1. Ca2MnAlO5 in Ima2: PBE+U heat of formation -3.04 eV per atom
2. MnCoNi2 in #47: PET-OMat-S (machine-learned potential) heat of formation -0.02 eV per atom
3. Ba2MnVO6 in #25: DFT (PBE) (remark: doubtful: it includes the strain energy of another functional's geometry) heat of formation -2.56 eV per atom
4. Mg2Si in #225: MACE-MPA-0 (machine-learned potential) heat of formation -0.11 eV per atom; vs experiment: formation enthalpy -67 kJ/mol
5. Mg3SnO in #221: DFT (PBE) heat of formation -1.03 eV per atom
6. Ba3Sr2Mn5O14 in #164: PBE+U heat of formation -2.46 eV per atom
7. Ba6ZnV2O12 in #12: PBE+U heat of formation -2.83 eV per atom
8. ScInS3 in #8: DFT (PBEsol) heat of formation -1.30 eV per atom